- SnPtS2Se2 (Pm), ultrathin sheet, layer count 2: LDA (remark: doubtful) effective mass of electrons 1.48 mₑ
- (11-20) hcp rhodium surface (P63/mmc), 6.8 Å thick film: rev-vdW-DF2 (remark: doubtful: it includes the strain energy of another functional's geometry) E_surf 2.81 J m-2
- L12 Pd3Fe (Pm-3m): PBE mean density of states in a window of roughly ±0.2 eV centred on EF 0.761 states/eV per atom, spin polarization near EF -47.54 %, largest local spin magnetic moment μ_spin 3.370 μB; vs experimental value: ordered moment 2.73 μB (ordered AuCu3 type, for Fe)
- (11-20) PtSeTe surface (P3m1), 5.9 Å thick film: r2SCAN (remark: doubtful: it includes the strain energy of another functional's geometry) E_surf 0.79 J m-2
- antimony trisulfide (Pnma), ultrathin sheet, 1L nanosheet: PBE+D3 effective mass of electrons 0.21 mₑ
- (110) K2NaCl3 surface (I4/mmm), 6.2 Å thick film: PBE ionization energy 6.30 eV
- YSc4N5 (R-3m), H_i[0] defect, 30-site supercell: PBEsol maximum atomic displacement in the host lattice 0.129 angstrom
- Mg4ZrN4 (P-43m), Li substituting for Mg (site 2 of 2), 1 in 16: PBE unit-cell parameter a 4.925 angstrom, mean distance between the dopant and its 4 nearest neighbours 2.147 angstrom, lattice volume change on a per-atom basis -1.010 %
- WP2 (C2/m), (110) surface, 8.7 Å film: CHGNet 0.3.0 (machine-learned potential) E_surf 0.60 J m-2
- O1-nickel dioxide, ultrathin sheet, layer count 2: rev-vdW-DF2 cleaving energy 0.31 J m-2
- tetragonal tin monoxide: MACE-MPA-0 (machine-learned potential) (remark: doubtful: it includes the strain energy of another functional's geometry) E_f -1.40 eV per atom; vs experimental value: formation enthalpy -285.8 kJ/mol (298 K)
- LiSbO2 (P4mm), ultrathin sheet, layer count 3: LDA (remark: doubtful) E_vac − E_CBM 3.63 eV
- Fe2TeSO8F2 (C2): PBE0 (remark: not the ground state) net magnetization 0.71 Bohr magnetons per atom
- tungsten, (001)-oriented slab, t ≈ 8 Å, outermost W atoms replaced with In: PBE+rVV10L theoretical energy band gap 0.00 eV
- alpha-germanium selenide (Pnma), ultrathin sheet, 1L nanosheet: LDA theoretical energy band gap 1.08 eV; vs experimental value: GeSe (Pnma): band gap 1.26 eV (nanostructure, 4 layers, diffuse reflectance)
- B4P3N, ultrathin sheet: PET-MAD-S 1.6 (machine-learned potential) average in-plane Young's modulus Y2D 171.0 N/m